DFT results

AgCuBr₂ [P3m1] by GFN1-xTB (tight binding) -> volume 28 Å3/atom
Ge₂SeTe [Cm], Cm-type order, 56% pairs of dissimilar atoms by DFT (PBEsol) -> volume 24 Å3/atom
high quartz (SiO₂) by PBEsol+D3(BJ) -> volume 14 Å3/atom [lab value: volume 13.23 Å³/atom (diffraction)]
TaSbO5 [I4mm] by PW91 -> volume 19 Å3/atom
ZrMoCN [P3m1] by rev-vdW-DF2 -> volume 12 Å3/atom
Sr₂BiTaO₆ [I4/m] by SevenNet-0 (machine-learned potential) -> volume 15 Å3/atom
NiAgIn [P3m1], -2% uniaxial strain along [1-100] by CHGNet 0.3.0 (machine-learned potential) -> volume 17 Å3/atom
Sr2TiZrO6 [P4/mmm] by DFT (PBE) -> volume 14 Å3/atom
TiNbO4 [Cmmm] by DFT (PBE) -> volume 11 Å3/atom
Na₂GeO₃ [Cmc2₁], at a pressure of 5 GPa by DFT-LDA -> volume 12 Å3/atom [lab value: Na2GeO3 (Cmc21) at ambient pressure: volume 13.78 Å³/atom (diffraction)]
HfVO₄ [P-42₁m], (001) in-plane biaxial strain of +1% by DFT (PBEsol) -> volume 11 Å3/atom
monoclinic Na₃ScF₆ by DFT (PBEsol) -> volume 13 Å3/atom [lab value: volume 13.20 Å³/atom (diffraction)]